Calculated properties

[MACE-MPA-0 (machine-learned potential)] tetragonal Mo₄CrMn₃ (P4/mmm, No. 123), +1% equibiaxial strain in (001): V/N = 13.5 Å3/atom
[PET-OMat-S (machine-learned potential)] Ta5C3As2 (R-3m): compression modulus = 228 GPa
[PBEsol] tetragonal AgMnBi (P4/nmm, No. 129): net magnetic moment μ = 0.00 Bohr magnetons per atom
[LDA] hcp niobium (P6₃/mmc, No. 194): V/N = 17.6 Å3/atom [measured: Nb (Im-3m): volume 17.98 Å³/atom (diffraction)]
[HSE06] orthorhombic MgHgZnSe₃ (Imm2, No. 44): theoretical energy band gap = 1.60 eV
[LDA] MgMnCoPt (F-43m), on the lattice of MgMnRhPt: net magnetic moment μ = 1.06 Bohr magnetons per atom
[r2SCAN] Sc2NiGa2 (Amm2): a = 3.227 angstrom, b = 4.159 angstrom, unit-cell parameter c = 12.74 angstrom, mass per unit volume = 5.593 g/cm³, mean NN distance = 2.563 angstrom
[LDA] trigonal Ni₂Au₂In₅Bi (P3m1, No. 156) (remark: doubtful): density of states N(E) averaged over approximately E_F ± 0.2 eV = 0.483 states/eV per atom
[r2SCAN] hexagonal FeCo₄Pt (P6/mmm, No. 191), sheared by +1.5% between the [0001] and [112̄0] axes: mean NN distance = 2.399 angstrom, min. Fe–1NN distance = 2.525 angstrom, longest Fe bond length in the first coordination shell = 2.643 angstrom
[r2SCAN] tetragonal Pb₄SnS₃Se₂ (I4/mmm, No. 139): a = 4.269 angstrom, unit-cell parameter c = 30.13 angstrom, mass per unit volume = 7.268 g/cm³, mean NN distance = 2.961 angstrom, min. Sn–1NN distance = 2.975 angstrom, longest Sn bond length in the first coordination shell = 3.018 angstrom
[PET-OMat-S (machine-learned potential)] orthorhombic Mg₄NiRhFe₂Sb₄ (I222, No. 23) (remark: without LO-TO splitting): maximum zone-center phonon frequency (no LO-TO splitting) = 258 cm-1
[rSCAN] tetragonal Mg₄Ni₃In (P4/mmm, No. 123), constrained to the Mg₄Pd₃In lattice: density of states N(E) averaged over approximately E_F ± 0.2 eV = 0.529 states/eV per atom